HSE06+BSE gives C2H8FNOGe [#2] (P = 4.5 GPa) a binding energy E_bind of the lowest momentum-direct exciton of 1.473 eV, an E_opt (first bright exciton) of 4.797 eV and an index of refraction at 589 nm (excitons included) of 1.784.
When unstrained Ga2S3 (Cc) is measured, the volume is 21.34 Å³/atom (294 K, diffraction). PET-OMat-S (machine-learned potential) gives α′-digallium trisulfide [#9] (+1.2% equibiaxial strain in (001)) a mean atomic volume of 23.4 A^3/atom.
optB88-vdW gives NbW [Amm2] (-0.8% uniaxial strain along [001]) an electronic density of states near the Fermi level (within about 0.2 eV) of 0.613 states/eV per atom.
r²SCAN+D3(BJ) gives Cu2SnTe3 [Imm2] (at 2 GPa) an electronic density of states near the Fermi level (within about 0.2 eV) of 0.074 states/eV per atom.
CHGNet 0.3.0 (machine-learned potential) gives CaRu2S5O [Cm] (+2% uniaxial strain along [100], other dimensions held) an E_strained − E_unstrained of 2.073 meV/atom and a uniaxial normal stress (compression negative) of 1.883 GPa.
rev-vdW-DF2 gives Sr2SBr2 [R-3m] an elastic constant C13 of 10.88 GPa, an elastic constant C33 of 23.64 GPa, an elastic constant C44 of 7.26 GPa and a Poisson's ratio νH in the Hill approximation of 0.269.
PET-OMat-S (machine-learned potential) predicts that IrAg6 intermetallic [#139] has a formation energy of 0.17 eV atom⁻¹.
r²SCAN+D3(BJ) gives C16H8F4I2N2O2 [#2] an orientationally averaged effective hole mass (harmonic average) of 1.651 mₑ.
DFT (PBEsol) predicts that ordered NbMn2Ge0.5Si0.5 [#123] has an aggregate shear-wave velocity VS of 3.438 km s⁻¹ and a Debye temperature from elastic constants of 491.2 K.
r²SCAN+rVV10 predicts that Ga3AlNP3 [Amm2] (remark: doubtful: it includes the strain energy of another functional's geometry) has a formation energy of -0.50 eV atom⁻¹.
rev-vdW-DF2 gives Hf2TiSe3Te3 [Cm] a formation energy of -1.06 eV atom⁻¹.
DFT (PBEsol) predicts that TiMo4 intermetallic [#12] (+1% equibiaxial strain in (010)) has a mean atomic volume of 15.5 A^3/atom.
r2SCAN meta-GGA gives BaYFe4P4 [P4/mmm] (at 3 GPa) an elastic constant C33 of 157.3 GPa, an elastic constant C44 of 84.51 GPa, a Poisson's ratio νH in the Hill approximation of 0.220, a polycrystalline longitudinal elastic wave velocity vl of 6.408 km s⁻¹, an aggregate shear-wave velocity VS of 3.840 km s⁻¹ and a Debye temperature from elastic constants of 508.2 K.
PET-OMat-S (machine-learned potential) gives Hf4V5 intermetallic [#139] an elastic constant C44 of 14.57 GPa, a Poisson's ratio νH in the Hill approximation of 0.440, a polycrystalline longitudinal elastic wave velocity vl of 3.567 km s⁻¹, an aggregate shear-wave velocity VS of 1.166 km s⁻¹ and a Debye temperature from elastic constants of 152.3 K.
r²SCAN50 predicts that thortveitite-type Sc2Ge2O7 [C2/m] (at 6 GPa) has a computed smallest direct gap of 10.05 eV and a median optical transition energy of 14.90 eV.
HSE06 hybrid DFT predicts that zirconium niobium gallium carbide (ZrNbGaC) [#164] (ordered P3m1 structure with 0% unlike-atom pairs) has an electronic density of states near the Fermi level (within about 0.4 eV) of 0.291 states/eV per atom.
rev-vdW-DF2 predicts that AsN2F5 [#71] has a conduction-band effective mass of 1.49 mₑ.
PET-OMat-S (machine-learned potential) gives CuFeBr2I2 [#1] (+1% equibiaxial strain in (010)) a mean atomic volume of 36.5 A^3/atom.
DFT (PBEsol) gives Ti6IrCu [I4/mmm] a mean atomic volume of 15.3 A^3/atom.
rVV10 gives CuCoSe2 [P-4m2] (on the lattice of MnCoSe2) an elastic constant C12 of 5.31 GPa, an elastic constant C13 of 18.31 GPa, an elastic constant C33 of 31.82 GPa, an elastic constant C44 of 7.54 GPa, a maximum spin magnetic moment on a single atom of 1.605 Bohr magnetons and a Poisson's ratio νH in the Hill approximation of 0.281.
HSE06 hybrid DFT gives W2ReTe4Se2 [#156] a computed energy gap of 0.00 eV.
r²SCAN+rVV10 gives copper molybdenum selenide (Cu2MoSe4) [#121] (strained +3.6% in shear between [100] and [001]) a nearest-neighbor distance averaged over all atoms of 2.375 Å, a minimum first-shell distance around Mo of 2.363 Å and a maximum first-shell Mo–neighbour separation r_max of 2.366 Å.
r²SCAN+D3(BJ) predicts that Sb3TeS2 [#164] has a formation energy of -0.19 eV atom⁻¹.
r2SCAN meta-GGA predicts that rubidium lithium cadmium fluoride (Rb2LiCdF6) [#225] (-0.5% equibiaxial strain in (001)) has an electronic density of states near the Fermi level (within about 0.2 eV) of 0.727 states/eV per atom, an E_strained − E_unstrained of 0.292 meV/atom and a direction-averaged in-plane stress σip (positive for tension) of -0.385 GPa.
rSCAN gives sodium zinc antimonide (NaZnSb) [#129] (+3% biaxial strain parallel to (001), zero out-of-plane strain) an electronic density of states near the Fermi level (within about 0.2 eV) of 0.116 states/eV per atom.
HSE06 hybrid DFT gives barium calcium niobium oxide (Ba3Ca2Nb4O15) [#156] a formation energy of -3.03 eV atom⁻¹.
DFT (PBEsol) predicts that ordered SrZr0.5Hf0.5O3 [#12] has a B0 of 162 GPa.
PET-OMAD-S (machine-learned potential) gives ordered TiAl1.5In0.5N3 [#1] a B0 of 178 GPa.
r2SCAN meta-GGA predicts that Mo2ZrTiSi4 [Pm] has a mean atomic volume of 15.0 A^3/atom.
r2SCAN meta-GGA predicts that Zr3Co2In3 intermetallic [#189] has an electronic density of states near the Fermi level (within about 0.2 eV) of 0.506 states/eV per atom.
In experiments on TaIr3 (Pm-3m), the volume is 14.67 Å³/atom (diffraction). r²SCAN+D3(BJ) gives TaIr3 intermetallic [#139] a mean atomic volume of 14.7 A^3/atom.
r²SCAN+rVV10 predicts that Ti2MnFeIr2Al2 [#115] (remark: doubtful) has a mean atomic volume of 13.8 A^3/atom.